{"compound": "Pd5Ag2Au2Sn3", "space_group": "Imm2", "method": "PBEsol", "bulk modulus B0 [GPa]": 137}
{"compound": "Y2BiTe", "space_group": "R-3m", "method": "PBEsol", "bulk modulus B0 [GPa]": 63}
{"compound": "Co7Ni2", "space_group": "P-31m", "method": "PBEsol", "bulk modulus B0 [GPa]": 240}
{"compound": "Cs2ZnCl5", "space_group": "P4/mmm", "method": "SevenNet-l3i5 (machine-learned potential)", "bulk modulus B0 [GPa]": 10}
{"compound": "Mg2AgInS4", "space_group": "Cm", "method": "PBEsol", "bulk modulus B0 [GPa]": 55}
{"compound": "Ga3PtAg12", "space_group": "Im-3m", "method": "PET-MAD-S 1.6 (machine-learned potential)", "bulk modulus B0 [GPa]": 81}
{"compound": "Rh2Pt", "space_group": "I4/mmm", "method": "PBEsol", "bulk modulus B0 [GPa]": 294, "expt.": "Rh0.66Pt0.33 (fcc solid solution, Fm-3m): bulk modulus = 259 GPa (300 K, synchrotron XRD in diamond anvil cell)"}
{"compound": "Pd3Ag8", "space_group": "C2/m", "method": "EAM (force field)", "bulk modulus B0 [GPa]": 114}
{"compound": "Y3Ag2Si4", "space_group": "C2/m", "method": "PET-OMat-S (machine-learned potential)", "bulk modulus B0 [GPa]": 85}
{"compound": "NbW2Mo", "space_group": "Immm", "method": "PBEsol", "bulk modulus B0 [GPa]": 277}
{"compound": "BaAg2SiSTe3", "space_group": "P1", "method": "SevenNet-0 (machine-learned potential)", "bulk modulus B0 [GPa]": 24}
{"compound": "RbKZnGe", "space_group": "Amm2", "method": "vdW-DF2", "bulk modulus B0 [GPa]": 13}
{"compound": "AlSeCl", "space_group": "P3m1", "method": "PET-MAD-S 1.6+D3(BJ) (machine-learned potential)", "bulk modulus B0 [GPa]": 27}
{"compound": "CaLa2ThN4", "space_group": "I4/mmm", "method": "PBEsol", "bulk modulus B0 [GPa]": 133}
{"compound": "MgZnAg4Si2S8", "space_group": "Amm2", "method": "PET-MAD-S 1.6 (machine-learned potential)", "bulk modulus B0 [GPa]": 61}
{"compound": "Sr3Au2Pb4", "space_group": "C2/m", "method": "r²SCAN", "bulk modulus B0 [GPa]": 42}
{"compound": "MgSn3PbSe5", "space_group": "Cm", "method": "SevenNet-l3i5 (machine-learned potential)", "bulk modulus B0 [GPa]": 44}
{"compound": "CdSiPAs", "space_group": "I212121", "method": "PBEsol", "bulk modulus B0 [GPa]": 75}
{"compound": "Zr3In2Ga", "space_group": "P4/mmm", "method": "PET-OMAD-S (machine-learned potential)", "bulk modulus B0 [GPa]": 102}
{"compound": "Ca4H6BrCl", "space_group": "C2/m", "method": "PBEsol", "bulk modulus B0 [GPa]": 47}
{"compound": "W2SiC", "space_group": "Pmm2", "method": "PET-MAD-S 1.6 (machine-learned potential)", "bulk modulus B0 [GPa]": 268}
{"compound": "Ca2In2S5", "space_group": "P-3m1", "method": "PET-OMAD-S+D3(BJ) (machine-learned potential)", "bulk modulus B0 [GPa]": 48}
{"compound": "PdNi2B", "space_group": "Cmcm", "method": "PET-OMat-S (machine-learned potential)", "bulk modulus B0 [GPa]": 200}
{"compound": "SrCaSi2N2", "space_group": "P2_1/m", "method": "PET-OMat-S (machine-learned potential)", "bulk modulus B0 [GPa]": 66}